Calculated properties

When ordered Cd$_{0.5}$Hg$_{0.5}$Se [R3m] is calculated with PET-OMAD-S (machine-learned potential), the E$_{form}$ is -0.38 eV/atom.

When Pb2TiNbO6 [P4/mmm] is calculated with LAK (remark: doubtful: it includes the strain energy of another functional's geometry), the E$_{form}$ is -2.49 eV/atom.

When ordered W$_{0.5}$Mo$_{0.5}$O$_3$ [Imma] is calculated with r2SCAN, the E$_{form}$ is -2.19 eV/atom.

When CdSnO2 [P4/nmm] is calculated with rev-vdW-DF2, the E$_{form}$ is -1.03 eV/atom.

We ran PBE+U on the Eu-Co-Sn compound EuCo$_3$Sn$_2$ [P6/mmm] and found that its E$_{form}$ is -0.06 eV/atom.

When In$_2$BAlSb$_4$ [P$\bar{4}$m2] is calculated with MACE-MPA-0 (machine-learned potential), the E$_{form}$ is 0.12 eV/atom.

We ran rSCAN on karelianite (V$_2$O$_3$) (remark: doubtful: it includes the strain energy of another functional's geometry) and found that its E$_{form}$ is -2.61 eV/atom. Experiment gives V2O3 (R-3c) a formation enthalpy of -1300 kJ/mol (298 K).

We ran PBEsol on ZrSiC$_2$ [P3m1] and found that its E$_{form}$ is -0.04 eV/atom.

We ran rSCAN on copper zinc telluride (CuZnTe$_2$) [Pmc2$_1$] (remark: doubtful: it includes the strain energy of another functional's geometry) and found that its E$_{form}$ is -0.26 eV/atom.

We ran PBE on strontium aluminum zirconium oxide (SrAl$_2$ZrO$_6$) [R32] (remark: doubtful: it includes the strain energy of another functional's geometry) and found that its E$_{form}$ is -2.98 eV/atom.

When alpha-LiAlO$_2$ [R$\bar{3}$m] is calculated with SevenNet-0 (machine-learned potential), the E$_{form}$ is -2.76 eV/atom. In the lab, LiAlO2 (P41212) shows a formation enthalpy of -1190 kJ/mol (298 K, Kubaschewski's thermochemical tables).

We ran PET-OMat-S (machine-learned potential) on Ti$_2$FeSeS$_2$ [C2] and found that its E$_{form}$ is -0.89 eV/atom.

When Na3GdI6 [C2] is calculated with PBE+U, the E$_{form}$ is -1.56 eV/atom.

When Ti$_2$V$_2$CN [C2/m] is calculated with r2SCAN, the E$_{form}$ is -0.96 eV/atom.

When the Ag-Cu-Sn compound Ag$_2$CuSn [Pmm2] is calculated with PBEsol, the E$_{form}$ is 0.01 eV/atom.

When magnesium scandium tantalum oxide (Mg$_2$ScTaO$_6$) [Pmm2] is calculated with MACE-MPA-0 (machine-learned potential), the E$_{form}$ is -2.85 eV/atom.

We ran PET-OMat-S (machine-learned potential) on the Mn-Pd-Pt-Ni compound MnPdPt$_2$Ni$_4$ [Pmm2] and found that its E$_{form}$ is -0.12 eV/atom.

We ran PET-OMat-S (machine-learned potential) on ThAsTe [P4/nmm] and found that its E$_{form}$ is -1.17 eV/atom.

When the Pt-Ni-Sn compound PtNiSn$_2$ [P$\bar{3}$m1] is calculated with PET-OMat-S (machine-learned potential), the E$_{form}$ is -0.44 eV/atom.

We ran MACE-MPA-0 (machine-learned potential) on HfNb2TiO8 [Cmm2] and found that its E$_{form}$ is -2.99 eV/atom.

We ran PBE on scandium iron aluminum boride (Sc$_2$Fe$_4$Al$_3$B$_3$) [Cmcm] and found that its E$_{form}$ is -0.40 eV/atom.

We ran r2SCAN on the Ag-Cu-Ni-Sn compound Ag$_3$CuNi$_2$Sn$_2$ [P$\bar{4}$m2] (remark: doubtful: it includes the strain energy of another functional's geometry) and found that its E$_{form}$ is 0.09 eV/atom.

When ScSbTe$_3$ [C2] is calculated with LDA, the E$_{form}$ is -0.54 eV/atom.

When the Cr-Fe-Sn compound Cr$_3$Fe$_3$Sn$_2$ [P$\bar{6}$m2] is calculated with PET-OMat-S (machine-learned potential), the E$_{form}$ is 0.20 eV/atom.